First-principles data

compound, symmetry, case, experiment, method, mean atomic volume [Å³ per atom]
GeSi2N4, Pm, +1.2% biaxial strain in the (100) plane, -, PET-OMAD-S (machine-learned potential), 11.3
tetragonal BaO3Ti, -, -, volume = 12.85 Å³/atom (diffraction), PET-MAD-S 1.6 (machine-learned potential), 12.9
orthorhombic Nb-Mo compound NbMo, Cmmm, -, -, SCAN, 16.6
orthorhombic barium tin zirconium oxide Ba4SnZr5O15, Cmmm, -, -, r²SCAN+rVV10, 14.6
trigonal magnesium cadmium zinc oxide MgCdZn4O6, P3m1, -, -, DFT-PBE, 13.1
trigonal Co-Al compound CoAl2, P-3m1, -, -, MACE-MPA-0 (machine-learned potential), 13.5
tetragonal magnesium cadmium mercury telluride Mg2CdHg2Te5, I-4m2, -1.5% biaxial strain in the (110) plane, -, PET-MAD-S 1.6 (machine-learned potential), 34.4
trigonal GaInPSb, P3m1, -1.2% biaxial strain in the (0001) plane, -, DFT-PBE, 27.6
Tl2BiSbSe4, C2/m, +1% biaxial strain in the (010) plane, -, DFT-PBEsol, 28.5
monoclinic potassium strontium iron arsenide KSrFe4As4, C2/m, -, -, DFT-PBE, 19.1
hexagonal tantalum molybdenum telluride Ta3MoTe8, P-6m2, -, -, rev-vdW-DF2, 26.5
tetragonal cerium cobalt germanide CeCo2Ge2, I4/mmm, -, -, PET-OMat-S (machine-learned potential), 16.5